{"compound": "Tl₂AsBi", "space_group": "I4̄2d", "method": "PET-MAD-S 1.6 (machine-learned potential)", "remark": "without LO-TO splitting", "ω_max(Γ) [cm-1]": 172}
{"compound": "ScMoSnN", "space_group": "P-6m2", "method": "SevenNet-0 (machine-learned potential)", "remark": "without LO-TO splitting", "ω_max(Γ) [cm-1]": 431}
{"compound": "Ir₂NiGa", "space_group": "P4/mmm", "method": "GGA-PBEsol", "remark": "without LO-TO splitting", "ω_max(Γ) [cm-1]": 254}
{"compound": "Y3Al4Ge2", "space_group": "P-62m", "method": "SevenNet-l3i5 (machine-learned potential)", "remark": "without LO-TO splitting", "ω_max(Γ) [cm-1]": 315}
{"compound": "chalcopyrite beryllium silicon nitride", "space_group": "I4̄2d", "system": "-1% biaxial strain in the (110) plane", "method": "GGA-PBEsol", "remark": "without LO-TO splitting", "ω_max(Γ) [cm-1]": 899}
{"compound": "Sc₆O", "space_group": "P3̄1m", "system": "-4.5% uniaxial strain along [0001], other dimensions held", "method": "SevenNet-l3i5 (machine-learned potential)", "remark": "without LO-TO splitting", "ω_max(Γ) [cm-1]": 462}
{"compound": "WPt₅", "space_group": "P6̄2m", "system": "at 1.5 GPa", "method": "CHGNet 0.3.0 (machine-learned potential)", "remark": "without LO-TO splitting", "ω_max(Γ) [cm-1]": 141}
{"compound": "In₂Al₄P₅Bi", "space_group": "P3m1", "method": "GGA-PBEsol", "remark": "without LO-TO splitting", "ω_max(Γ) [cm-1]": 431}
{"compound": "TaRhCo", "space_group": "P63/mmc", "system": "+3% biaxial strain in the (0001) plane", "method": "HSE", "remark": "without LO-TO splitting", "ω_max(Γ) [cm-1]": 275}
{"compound": "Ti₃Zn₂Ga", "space_group": "P4/mmm", "method": "GGA-PBEsol", "remark": "without LO-TO splitting", "ω_max(Γ) [cm-1]": 264}
{"compound": "KInO₂", "space_group": "P3̄m1", "method": "GGA-PBEsol", "remark": "without LO-TO splitting", "ω_max(Γ) [cm-1]": 469}
{"compound": "LiAgGa₂Te₄", "space_group": "I4̄", "system": "+1.2% uniaxial strain along [110]", "method": "GGA-PBEsol", "remark": "without LO-TO splitting", "ω_max(Γ) [cm-1]": 323}
{"compound": "ordered In₀.₅Ga₀.₅P₀.₂₅Sb₀.₇₅", "space_group": "Cm", "system": "at 1.5 GPa", "method": "r²SCAN", "remark": "without LO-TO splitting", "ω_max(Γ) [cm-1]": 342}
{"compound": "2H-aluminum nitride", "system": "+1.5% shear strain between [0001] and [1-100]", "method": "GGA-PBEsol", "remark": "without LO-TO splitting", "ω_max(Γ) [cm-1]": 715, "measured": "AlN (F-43m): highest zone-centre phonon 646 cm⁻¹ (film, infrared spectroscopic ellipsometry)"}
{"compound": "CaN₂Cl₂", "space_group": "C2/m", "method": "rVV10", "remark": "without LO-TO splitting", "ω_max(Γ) [cm-1]": 2311}
{"compound": "Na₂NiO₂", "space_group": "R3̄m", "method": "GGA-PBEsol", "remark": "without LO-TO splitting", "ω_max(Γ) [cm-1]": 441}
{"compound": "SiF₄ (silicon tetrafluoride)", "space_group": "I4̄3m", "system": "at 8 GPa", "method": "HSE06+D3", "remark": "without LO-TO splitting", "ω_max(Γ) [cm-1]": 995}
{"compound": "ordered Cd₀.₄Zn₀.₆O", "space_group": "R3m", "method": "GGA-PBEsol", "remark": "without LO-TO splitting", "ω_max(Γ) [cm-1]": 557}
{"compound": "BiGaS₃", "space_group": "P2₁/m", "method": "MACE-MPA-0 (machine-learned potential)", "remark": "without LO-TO splitting", "ω_max(Γ) [cm-1]": 383}
{"compound": "PdNiGeSi", "space_group": "Pmn2₁", "method": "PET-OMat-S (machine-learned potential)", "remark": "without LO-TO splitting", "ω_max(Γ) [cm-1]": 399}
{"compound": "Ga₄BAs₅", "space_group": "R3m", "method": "MACE-MPA-0 (machine-learned potential)", "remark": "without LO-TO splitting", "ω_max(Γ) [cm-1]": 426}
{"compound": "Rh₂CuAl₂", "space_group": "P3m1", "method": "GGA-PBEsol", "remark": "without LO-TO splitting", "ω_max(Γ) [cm-1]": 362}
{"compound": "Li₃Zn", "space_group": "I4/mmm", "system": "on the lattice of Pd3Zn", "method": "optB88-vdW", "remark": "without LO-TO splitting", "ω_max(Γ) [cm-1]": 439}
{"compound": "NaAlTe2", "space_group": "I-42d", "method": "GGA-PBEsol", "remark": "without LO-TO splitting", "ω_max(Γ) [cm-1]": 331}
{"compound": "SrTiP₂O₈", "space_group": "P3̄", "method": "HSE", "remark": "without LO-TO splitting", "ω_max(Γ) [cm-1]": 1224}
{"compound": "InAl4BSb6", "space_group": "P3m1", "method": "GGA-PBEsol", "remark": "without LO-TO splitting", "ω_max(Γ) [cm-1]": 539}
{"compound": "ZrPt₂Cu", "space_group": "I4/mmm", "system": "on the lattice of TiPt2Cu", "method": "SevenNet-0 (machine-learned potential)", "remark": "without LO-TO splitting", "ω_max(Γ) [cm-1]": 220}
{"compound": "PdMnO₂", "space_group": "R3̄m", "system": "on the lattice of PdCoO2", "method": "GGA-PBEsol", "remark": "doubtful; without LO-TO splitting", "ω_max(Γ) [cm-1]": 718}
{"compound": "ordered In₀.₇₅Ga₀.₂₅P₀.₅Sb₀.₅", "space_group": "C2", "system": "+2% biaxial strain in the (100) plane", "method": "GGA-PBEsol", "remark": "without LO-TO splitting", "ω_max(Γ) [cm-1]": 323}
{"compound": "ZrNi₂Si₂", "space_group": "I4/mmm", "method": "GGA-PBEsol", "remark": "without LO-TO splitting", "ω_max(Γ) [cm-1]": 501}
{"compound": "Au₃Cu", "space_group": "Pm3̄m", "system": "+1.2% shear strain between [110] and [001]", "method": "r²SCAN", "remark": "without LO-TO splitting", "ω_max(Γ) [cm-1]": 158}
{"compound": "VW₂", "space_group": "I4/mmm", "system": "+1.5% shear strain between [001] and [110]", "method": "GGA-PBEsol", "remark": "without LO-TO splitting", "ω_max(Γ) [cm-1]": 309}